Simulation summary

Formula; Symmetry; Functional; Shear modulus [GPa]; Young's modulus [GPa]; Poisson ratio; Density [g/cm³]; Hydrostatic bulk modulus [GPa]; Universal anisotropy index; observed
indium gallium antimonide (InGa2Sb3); Cc, no. 9; r2SCAN+rVV10; 29.9; 75.3; 0.26; 5.65; 52.2; 0.48; -
PbS3; P21/m; r2SCAN+rVV10; 12.7; 31.4; 0.24; 4.95; 17.4; 2.4; -
LiBa4CuO4(CO3)2; I-42m; r²SCAN; 37.0; 95.7; 0.29; 5.27; 76.7; 0.28; -
lanthanum yttrium sulfide (LaYS3); P2_1/m, no. 11; r²SCAN; 37.1; 96.0; 0.29; 4.49; 77.0; 0.15; -
wurtz-kesterite Ag2ZnSiS4; -; r²SCAN; 20.5; 55.7; 0.36; 4.36; 66.7; 0.22; density 4.366 g/cm³ (monoclinic, calculated from X-ray cell)
BaGaN; Cmcm; r²SCAN; 27.6; 70.9; 0.29; 5.39; 52.4; 1.1; -
Ni3Ir2Zn2 intermetallic; C2/m, no. 12; r²SCAN; 79.0; 210; 0.33; 13.2; 202; 1.2; -
Sc2CoNi intermetallic; Fm-3m, no. 225; r²SCAN; 64.7; 161; 0.25; 5.47; 106; 0.00; -
Rh4IrGa5 intermetallic; P4/mmm, no. 123; r²SCAN; 75.2; 202; 0.34; 11.6; 217; 0.03; -
Hf5AgSn3 intermetallic; P6_3/mcm, no. 193; r²SCAN; 60.6; 156; 0.29; 11.9; 124; 0.25; -
Sr2PtAu3 intermetallic; Pmm2, no. 25; r²SCAN; 17.9; 49.0; 0.37; 10.6; 55.1; 1.4; -
BaPdInGa intermetallic; R3m, no. 160; r²SCAN; 21.4; 56.4; 0.32; 6.58; 50.0; 0.17; -
LaRhCuGa2; P4/nmm; r²SCAN; 44.4; 117; 0.31; 8.00; 103; 0.22; -
La2Mg4IrPt intermetallic; Amm2, no. 38; r²SCAN; 28.2; 73.9; 0.31; 6.82; 63.6; 1.1; -
SrYAgSe2S; Cmcm, no. 63; r²SCAN; 28.1; 71.6; 0.28; 5.33; 53.2; 0.40; -
Zr3Rh4Al8; Fm-3m; r²SCAN; 97.3; 243; 0.25; 6.32; 160; 0.11; -
Ba6TeSe2S3; C2/m; r2SCAN+rVV10; 23.8; 59.9; 0.26; 4.71; 41.5; 1.1; -
tantalum platinum silicide (Ta4PtSi); P4/mcc, no. 124; r²SCAN; 103; 269; 0.31; 15.6; 233; 0.40; -
Sc2NiSn intermetallic; P2_1/m, no. 11; r²SCAN; 38.0; 99.3; 0.31; 5.67; 79.5; 3.3; -
silver bismuth rhodium oxide (AgBi2RhO6); R3, no. 146; r²SCAN; 30.5; 84.0; 0.38; 8.54; 108; 0.44; -
Ba10Sb4O3; I4/mmm, no. 139; r2SCAN+rVV10; 22.5; 57.2; 0.27; 5.65; 41.9; 0.07; -
lanthanum yttrium oxide (LaYO3); C2, no. 5; r²SCAN; 50.6; 134; 0.33; 5.51; 130; 0.10; -
Ba2Sr2In intermetallic; I4/mmm, no. 139; r²SCAN; 8.1; 20.3; 0.25; 3.59; 13.0; 0.52; -
zirconium nitride (ZrN); P6_3/mmc, no. 194; r²SCAN; 155; 388; 0.25; 7.25; 259; 0.30; "ZrN (Fm-3m): shear modulus 160 GPa, Poisson's ratio 0.25, bulk modulus 248 GPa; ZrN (NaCl type, Fm-3m): density 7.349 g/cm³ (X-ray density); ZrN (fcc, Fm-3m): Young's modulus 510 GPa"